When Pb5S4Se in #12 (ε_biax = +3% in the (001) plane) is calculated with SevenNet-l3i5 (machine-learned potential), the energy relative to the unstrained cell is 13.06 meV/atom and the mean in-plane stress, positive in tension is 2.457 GPa. When SnSi7 in #38 (ε_biax = -2% in the (001) plane) is calculated with r²SCAN, the lattice constant a is 3.864 Å, the lattice constant b is 7.739 Å, the lattice constant c is 11.34 Å, the density is 3.088 g/cm³, the mean distance to the nearest neighbour is 2.363 Å and the shortest distance from Sn to its first shell of neighbours is 2.492 Å. We ran HSE06@PBE on GeSi3O8 in #10 (uniaxially strained by -0.8% along [100]) and found that its theoretical smallest direct gap is 5.943 eV. When unstrained Fe2PO5 (Pnma) is measured, the ordered moment is 4.22 μB (for Fe, the larger of two iron sites, at 12.1 K). When β-Fe2PO5 in I41/amd (+2% biaxial strain in the (001) plane) is calculated with PBEsol, the density of states within about 0.4 eV of the Fermi level is 0.330 states/eV per atom, the largest spin moment on one atom is 3.713 μB and the mean in-plane stress, positive in tension is 5.693 GPa. We ran PBE on FeCo9 in Amm2 and found that its theoretical band gap is 0.00 eV. When InTe (tetragonal, I4/mcm) is measured, the density is 6.29 g/cm³. When InTe in P63/mmc is calculated with PBE+D3(BJ), the density is 5.681 g/cm³, the mean distance to the nearest neighbour is 2.825 Å, the lattice constant a is 4.314 Å, the lattice constant c is 17.59 Å and the shortest distance from In to another atom is 2.789 Å. Measurements on BaTiSi3O9 (P-6c2) find a volume of 13.31 Å³/atom (diffraction). When BaTiSi3O9 in #188 is calculated with rigid-ion Morse (force field), the volume is 13.8 Å³ per atom. When Hg2STe in #160 is calculated with r²SCAN, the volume is 30.8 Å³ per atom. When GaSb (P63mc) is measured, the band gap is 0.84 eV (nanostructure, monochromated valence EELS onset). When wurtzite GaSb is calculated with LDA (remark: doubtful: the gap is so narrow that the bands may be crossed or inverted), the theoretical smallest direct gap is 0.081 eV. We ran PBE on Hf2GeSiO8 in #82 (ε_biax = +1% in the (100) plane) and found that its volume is 10.3 Å³ per atom. When Mo2SSe3 in #44 (ε_biax = +1% in the (010) plane) is calculated with r²SCAN+D3(BJ), the hole mass (harmonic mean over directions) is 0.803 m_e. When ScSbTe3 in #8 (at p = 1 GPa) is calculated with PBE+D3(BJ), the density is 6.557 g/cm³, the mean distance to the nearest neighbour is 2.932 Å and the mean distance from the Sc site to its 5 nearest neighbours is 2.971 Å. We ran PBEsol on WMoN2 in #156 (ε_biax = -4.5% in the (0001) plane) and found that its volume is 10.9 Å³ per atom. When Hf2Si3C5 in #156 is calculated with PBEsol (remark: doubtful), the mean electronic relative permittivity is 10.95 and the long-wavelength refractive index (mean over directions) is 3.309. When ScLuO3 in P3m1 is calculated with PBE, the volume is 12.0 Å³ per atom. We ran PBEsol on Co2NiSi6 in #164 (ε_biax = -3.6% in the (0001) plane, all other strains zero) and found that its mean distance to the nearest neighbour is 2.236 Å, its shortest distance from Ni to its first shell of neighbours is 2.254 Å and its longest distance from Ni to its first shell of neighbours is 2.317 Å. We ran HSE06@PBE on BaPb2Zr3O9 in #38 and found that its theoretical band gap is 4.51 eV. We ran SevenNet-l3i5 (machine-learned potential) on Sr2ZrTiO6 in #123 and found that its formation energy is -3.15 eV per atom. As measured, unstrained GeBi2Te4 (R-3m) has a volume of 29.61 Å³/atom (diffraction). We ran optB88-vdW on GeBi2Te4 in #160 (ε_biax = -3% in the (0001) plane) and found that its volume is 33.9 Å³ per atom. When TeSeMoO9 in #38 is calculated with r²SCAN, the theoretical band gap is 0.00 eV. When In5AlN6 in #8 is calculated with GFN1-xTB (tight binding), the volume is 16.5 Å³ per atom. We ran LDA on Ta3WC4 in #12 (C2/m ordering, 46% unlike pairs) and found that its volume is 10.6 Å³ per atom. We ran WC on Cs4HFBr2 in #65 and found that its theoretical band gap is 3.53 eV. We ran r²SCAN+rVV10 on MoSnS4 in P-3m1 and found that its density of states within about 0.2 eV of the Fermi level is 0.229 states/eV per atom. We ran Tersoff (force field) on SiGe in #160 (ε_biax = -0.5% in the (0001) plane) and found that its volume is 21.1 Å³ per atom. We ran PBE on SrPbSn2O6 in #121 (uniaxially strained by -1% along [110]) and found that its hole mass (harmonic mean over directions) is 1.421 m_e, its energy relative to the unstrained cell is 0.871 meV/atom and its uniaxial stress, positive in tension is -1.911 GPa. We ran PBE on CrFeAlSb in #4 (under uniaxial strain of +2% in the [001] direction, other dimensions fixed) and found that its largest spin moment on one atom is 2.171 μB, its energy relative to the unstrained cell is 3.537 meV/atom and its uniaxial stress, positive in tension is 3.625 GPa. When GeSnSSe in #160 (ε_biax = -2% in the (0001) plane) is calculated with LDA, the energy relative to the unstrained cell is 5.471 meV/atom and the mean in-plane stress, positive in tension is -1.962 GPa. When W2Mo2S7Se in #156 (ε_biax = +2% in the (0001) plane, all other strains zero) is calculated with PBEsol (remark: doubtful: the gap is so narrow that the bands may be inverted), the mean electron effective mass is 0.58 electron masses. We ran r²SCAN on Na2O in #62 (uniaxially strained by +2% along [100]) (remark: doubtful) and found that its hole mass (harmonic mean over directions) is 2.046 m_e. When Ag2CO3 in #194 (in the unit cell of Na2CO3) is calculated with PBE, the mean electron effective mass is 0.45 electron masses. When cubic CsPbBr3 (ε_biax = -2% in the (111) plane) is calculated with GW (G0W0 from PBE), the theoretical band gap is 2.72 eV.